Calculated properties

As measured, Po (R-3m) has a volume of 36.61 Å³/atom (diffraction). With r2SCAN+rVV10, we obtain for beta-polonium a cell volume per atom of 36 Å^3/atom.
Calculations on AcNbVO₆ [C2, No. 5] with r2SCAN+U yield a magnitude of the V spin magnetic moment with spin-orbit coupling of 0.79 μ_B and a total spin moment M_spin with spin–orbit coupling (SOC) of 1.00 μB per formula unit.